Simulation summary

When MnHgS2 (R3m) is calculated with r²SCAN+rVV10, the electron DOS mass is 0.18 m_0, the minimum directional electron effective mass is 0.16 m_0, the largest principal value of the conduction-band effective mass tensor is 0.23 m_0, the energy of the next band above the CBM at the same k-point, relative to the CBM is 1.91 eV, the hole DOS mass is 1.60 m_0 and the minimum eigenvalue of the hole effective-mass tensor is 0.61 m_0.

We ran r²SCAN+rVV10 on Bi3SbBrCl3 (C2/m) and found that its electron DOS mass is 0.36 m_0, its minimum directional electron effective mass is 0.15 m_0, its largest principal value of the conduction-band effective mass tensor is 1.74 m_0, its energy of the next band above the CBM at the same k-point, relative to the CBM is 0.19 eV, its hole DOS mass is 0.95 m_0 and its minimum eigenvalue of the hole effective-mass tensor is 0.31 m_0.

We ran r²SCAN+rVV10 on thallium bismuth sulfide (R-3m) and found that its electron DOS mass is 0.24 m_0, its minimum directional electron effective mass is 0.19 m_0, its largest principal value of the conduction-band effective mass tensor is 0.25 m_0, its energy of the next band above the CBM at the same k-point, relative to the CBM is 1.51 eV, its hole DOS mass is 0.23 m_0 and its minimum eigenvalue of the hole effective-mass tensor is 0.22 m_0.

We ran r²SCAN+rVV10 on diindium triselenide (Cc) and found that its electron DOS mass is 0.15 m_0, its minimum directional electron effective mass is 0.14 m_0, its largest principal value of the conduction-band effective mass tensor is 0.17 m_0, its energy of the next band above the CBM at the same k-point, relative to the CBM is 0.95 eV, its hole DOS mass is 1.28 m_0 and its minimum eigenvalue of the hole effective-mass tensor is 0.29 m_0. Experiment gives In2Se3 (phase not stated) an electron mass of 0.24 m_e.

When α-vanadium(V) oxide (Pmmn) is calculated with r2SCAN, the electron DOS mass is 3.50 m_0, the minimum directional electron effective mass is 1.89 m_0, the largest principal value of the conduction-band effective mass tensor is 8.27 m_0, the energy of the next band above the CBM at the same k-point, relative to the CBM is 0.17 eV, the hole DOS mass is 7.05 m_0 and the minimum eigenvalue of the hole effective-mass tensor is 1.52 m_0.

We ran r²SCAN+rVV10 on InZn2AgTe4 (I-42m) and found that its electron DOS mass is 0.10 m_0, its minimum directional electron effective mass is 0.10 m_0, its largest principal value of the conduction-band effective mass tensor is 0.11 m_0, its energy of the next band above the CBM at the same k-point, relative to the CBM is 1.29 eV, its hole DOS mass is 1.08 m_0 and its minimum eigenvalue of the hole effective-mass tensor is 0.46 m_0.

When In2SrP2 (P63/mmc) is calculated with r2SCAN, the electron DOS mass is 0.11 m_0, the minimum directional electron effective mass is 0.09 m_0, the largest principal value of the conduction-band effective mass tensor is 0.13 m_0, the energy of the next band above the CBM at the same k-point, relative to the CBM is 0.80 eV, the hole DOS mass is 0.29 m_0 and the minimum eigenvalue of the hole effective-mass tensor is 0.08 m_0.

We ran r²SCAN+rVV10 on Cr2Se2ICl (Pmm2) and found that its electron DOS mass is 2.41 m_0, its minimum directional electron effective mass is 0.21 m_0, its largest principal value of the conduction-band effective mass tensor is 14.97 m_0, its energy of the next band above the CBM at the same k-point, relative to the CBM is 0.27 eV, its hole DOS mass is 0.68 m_0 and its minimum eigenvalue of the hole effective-mass tensor is 0.26 m_0.

When SrSn3S4 (R3m) is calculated with r²SCAN+rVV10, the electron DOS mass is 1.62 m_0, the minimum directional electron effective mass is 0.62 m_0, the largest principal value of the conduction-band effective mass tensor is 0.67 m_0, the energy of the next band above the CBM at the same k-point, relative to the CBM is 0.31 eV, the hole DOS mass is 0.52 m_0 and the minimum eigenvalue of the hole effective-mass tensor is 0.30 m_0.

We ran r²SCAN+rVV10 on AgGaTe2 (I-42d) and found that its electron DOS mass is 0.09 m_0, its minimum directional electron effective mass is 0.09 m_0, its largest principal value of the conduction-band effective mass tensor is 0.10 m_0, its energy of the next band above the CBM at the same k-point, relative to the CBM is 1.38 eV, its hole DOS mass is 0.43 m_0 and its minimum eigenvalue of the hole effective-mass tensor is 0.26 m_0.

We ran r2SCAN on Zn2LiBO4 (I-42m) and found that its electron DOS mass is 0.39 m_0, its minimum directional electron effective mass is 0.37 m_0, its largest principal value of the conduction-band effective mass tensor is 0.41 m_0, its energy of the next band above the CBM at the same k-point, relative to the CBM is 3.25 eV, its hole DOS mass is 4.39 m_0 and its minimum eigenvalue of the hole effective-mass tensor is 1.53 m_0.

We ran r²SCAN+D4 on Bi3O2S2Cl (I4mm) and found that its electron DOS mass is 1.06 m_0, its smallest vertical gap to the next band up among states near the conduction band edge is 0.33 eV, its minimum directional electron effective mass is 0.15 m_0, its energy of the next band above the CBM at the same k-point, relative to the CBM is 0.38 eV, its hole DOS mass is 0.86 m_0 and its minimum splitting between the top two valence bands near the VBM is 0.63 eV.

When Si5H4 (Imm2) is calculated with r2SCAN, the electron DOS mass is 1.12 m_0, the minimum directional electron effective mass is 0.13 m_0, the largest principal value of the conduction-band effective mass tensor is 4.04 m_0, the energy of the next band above the CBM at the same k-point, relative to the CBM is 0.60 eV, the hole DOS mass is 0.96 m_0 and the minimum eigenvalue of the hole effective-mass tensor is 0.16 m_0.

When In2ONCl (R-3m) is calculated with r²SCAN+rVV10, the electron DOS mass is 0.24 m_0, the minimum directional electron effective mass is 0.24 m_0, the largest principal value of the conduction-band effective mass tensor is 0.29 m_0, the energy of the next band above the CBM at the same k-point, relative to the CBM is 1.63 eV, the hole DOS mass is 5.08 m_0 and the minimum eigenvalue of the hole effective-mass tensor is 1.45 m_0.

We ran r2SCAN on sodium thioantimonate(III) (R3m) and found that its electron DOS mass is 1.52 m_0, its minimum directional electron effective mass is 0.61 m_0, its largest principal value of the conduction-band effective mass tensor is 0.85 m_0, its energy of the next band above the CBM at the same k-point, relative to the CBM is 0.52 eV, its hole DOS mass is 9.92 m_0 and its minimum eigenvalue of the hole effective-mass tensor is 2.87 m_0.

We ran r2SCAN on defect chalcopyrite CdGa2S4 (I-4) and found that its electron DOS mass is 0.24 m_0, its minimum directional electron effective mass is 0.23 m_0, its largest principal value of the conduction-band effective mass tensor is 0.29 m_0, its energy of the next band above the CBM at the same k-point, relative to the CBM is 1.21 eV, its hole DOS mass is 5.07 m_0 and its minimum eigenvalue of the hole effective-mass tensor is 1.21 m_0. Experiment gives CdGa2S4 (I-4) an electron mass of 0.19 m_e (single crystal, in the basal plane, 10 K, analysis of measured exciton spectra) and a hole mass of 0.59 m_e (single crystal, 10 K, analysis of measured exciton spectra).

When InPb2I5 (I4/mcm) is calculated with r²SCAN+rVV10, the electron DOS mass is 1.00 m_0, the minimum directional electron effective mass is 0.31 m_0, the largest principal value of the conduction-band effective mass tensor is 35.3 m_0, the energy of the next band above the CBM at the same k-point, relative to the CBM is 0.61 eV, the hole DOS mass is 1.19 m_0 and the minimum eigenvalue of the hole effective-mass tensor is 0.78 m_0.

We ran r2SCAN on alpha-tin(II) sulfide (Pnma) and found that its electron DOS mass is 0.49 m_0, its minimum directional electron effective mass is 0.24 m_0, its largest principal value of the conduction-band effective mass tensor is 0.49 m_0, its energy of the next band above the CBM at the same k-point, relative to the CBM is 0.98 eV, its hole DOS mass is 1.65 m_0 and its minimum eigenvalue of the hole effective-mass tensor is 0.50 m_0. In the lab, SnS (Pnma) shows an electron mass of 0.45 m_e (orthorhombic, density-of-states) and a hole mass of 0.95 m_e (orthorhombic, density-of-states).

We ran r²SCAN+rVV10 on double perovskite CdBa2TeO6 and found that its electron DOS mass is 0.26 m_0, its minimum directional electron effective mass is 0.27 m_0, its largest principal value of the conduction-band effective mass tensor is 0.27 m_0, its energy of the next band above the CBM at the same k-point, relative to the CBM is 3.51 eV, its hole DOS mass is 7.61 m_0 and its minimum eigenvalue of the hole effective-mass tensor is 2.46 m_0.

We ran r2SCAN on 3R-silver aluminum oxide and found that its electron DOS mass is 0.65 m_0, its minimum directional electron effective mass is 0.27 m_0, its largest principal value of the conduction-band effective mass tensor is 1.06 m_0, its hole DOS mass is 9.54 m_0, its minimum eigenvalue of the hole effective-mass tensor is 1.32 m_0 and its mh* along the heaviest direction is 1.47 m_0.

We ran r2SCAN on SnLi2O2 (P21/m) and found that its electron DOS mass is 1.08 m_0, its minimum directional electron effective mass is 0.28 m_0, its largest principal value of the conduction-band effective mass tensor is 1.33 m_0, its energy of the next band above the CBM at the same k-point, relative to the CBM is 0.08 eV, its hole DOS mass is 3.36 m_0 and its minimum eigenvalue of the hole effective-mass tensor is 0.91 m_0.

When AuCsO2 (Cmcm) is calculated with r2SCAN, the electron DOS mass is 6.15 m_0, the minimum directional electron effective mass is 0.81 m_0, the largest principal value of the conduction-band effective mass tensor is 28.98 m_0, the energy of the next band above the CBM at the same k-point, relative to the CBM is 0.15 eV, the hole DOS mass is 5.91 m_0 and the minimum eigenvalue of the hole effective-mass tensor is 0.92 m_0.

We ran r2SCAN on GaYGeO5 (Pbam) and found that its electron DOS mass is 0.38 m_0, its minimum directional electron effective mass is 0.36 m_0, its largest principal value of the conduction-band effective mass tensor is 0.42 m_0, its energy of the next band above the CBM at the same k-point, relative to the CBM is 1.03 eV, its hole DOS mass is 12.87 m_0 and its minimum eigenvalue of the hole effective-mass tensor is 4.71 m_0.

We ran r2SCAN on Sr2GaSbO6 (I4/m) and found that its electron DOS mass is 0.30 m_0, its minimum directional electron effective mass is 0.28 m_0, its largest principal value of the conduction-band effective mass tensor is 0.32 m_0, its energy of the next band above the CBM at the same k-point, relative to the CBM is 3.95 eV, its hole DOS mass is 6.81 m_0 and its minimum eigenvalue of the hole effective-mass tensor is 1.05 m_0.